Simulation summary

Formula, Space group, System, Theory, Remark, Result, measured
LaPdGaAl₂, -, "(100)-oriented film, about 9 Å thick ({100} on the underlying tetragonal axes)", BEEF-vdW, -, work function 4.05 eV, -
(110)-oriented Ba₃Ga₂ surface, "C2/c, no. 15", 12.3 Å film, r2SCAN+SOC, doubtful: it includes the strain energy of another functional's geometry, surface energy σ 0.41 J/m2, -
Y₃PtIn₅, "P31m, no. 157", "substitutional germanium impurity at the indium site (9-fold site), 1 in 15", HSE06 hybrid DFT, -, DOS near EF (about ±0.4 eV) 0.257 states/eV per atom, -
ScHf₅N₅, "P1̄, no. 2", "neutral native nitrogen interstitial, 33-atom cell", BEEF-vdW, -, DOS near EF (about ±0.4 eV) 0.301 states/eV per atom, -
In3TaO4, Imm2, -, HSE06 hybrid DFT, doubtful: it relaxed to a cell whose proportions differ from the given one's by over 8%, computed band gap Eg 2.06 eV, -
(100)-oriented SrPt₂CuGa surface, "I4̄m2, no. 119", 8.3 Å film, MS-PBEl, doubtful: it includes the strain energy of another functional's geometry, surface energy σ 1.04 J/m2, -
La₂PdAu₃Ge₄, "P4mm, no. 99", "substitutional silver impurity at the gold site (5-fold site), 1 in 12", HSE06 hybrid DFT, -, DOS near EF (about ±0.4 eV) 0.320 states/eV per atom, -
Ti2Rh, Cmcm, "(001) surface, 4.3 Å film", r2SCAN meta-GGA, -, DOS near EF (about ±0.2 eV) 1.369 states/eV per atom, -
Mo₂SeTe₃, "Pm, no. 6", -, rVV10, -, lowest Γ-point phonon frequency excluding acoustic modes (imaginary reported as negative) 93.15 cm-1, -
Au₈Ag, "I4/mmm, no. 139", -, r2SCAN meta-GGA, -, formation energy per atom -0.03 eV per atom, -
MgCd2Te2Se, P1, -, PET-OMat-S (machine-learned potential), -, isotropic aggregate VS 1.675 km s⁻¹; Debye temperature ΘD from the average sound velocity 174.0 K, -
Ba₂CuF₆, "Cmce, no. 64", -, r2SCAN meta-GGA, -, length of lattice vector a 15.79 Å; lattice constant b 5.831 Å; cell parameter along the c axis 5.924 Å, "a = 15.792, b = 5.915, c = 5.814 Å (diffraction, on the paper's own axes)"
(001)-oriented K₂Ag₂GeS₄ surface, "Fddd, no. 70", 20.7 Å film, HSE06 hybrid DFT, -, IP 5.52 eV, -
(112̄0)-oriented MgZnIn surface, "P6̄m2, no. 187", 9.3 Å film, HSE06 hybrid DFT, doubtful: it includes the strain energy of another functional's geometry, surface energy σ 0.59 J/m2, -
SrZnIn₂Sn, "I4mm, no. 107", -, GGA-PBEsol, without LO-TO splitting, highest-frequency Γ mode without LO–TO splitting 198 cm-1, -
MgSc₅N₆, "C2/m, no. 12", -, HISS, -, DOS near EF (about ±0.4 eV) 0.268 states/eV per atom, -
Au₂Sn₃, "P6₃/mmc, no. 194", "neutral gold vacancy, 40-atom cell, Sn-rich", LAK, doubtful: it includes the strain energy of another functional's geometry, defect formation enthalpy ΔHf 0.21 eV, -
Ba₂YFe₃O₈, "P4/mmm, no. 123", -, HISS, not the ground state, DOS near EF (about ±0.4 eV) 0.002 states/eV per atom; largest on-site spin moment 4.216 μB, "ordered moment = 3.49 μB (for Fe, 295 K, neutron powder diffraction)"
In₂Sb₄O₈BrCl, "I4/mmm, no. 139", -, r2SCAN meta-GGA, -, harmonic mean of the directional hole effective masses 0.733 m0; median ħω of optical transitions 6.187 eV, -
Cs₂TcBr₆, "Fm3̄m, no. 225", -, r2SCAN meta-GGA, -, average volume per atom 34.2 Å³ per atom, -
(001)-oriented Ba₂P surface, "Fd3̄m, no. 227", 6.6 Å film, r2SCAN meta-GGA, -, surface energy σ 0.32 J/m2, -
WMoGe₂, "P6̄m2, no. 187", -, r2SCAN+SOC, doubtful: it includes the strain energy of another functional's geometry, formation energy per atom 0.12 eV per atom, -
(001)-oriented palladium phosphide sulfide surface, "P2₁3, no. 198", 8.7 Å film, PET-OMat-S (machine-learned potential), -, surface energy σ 0.36 J/m2, -
TaTi₃V₆W₂, "R3m, no. 160", -, HSE12s, -, average volume per atom 15.1 Å³ per atom, -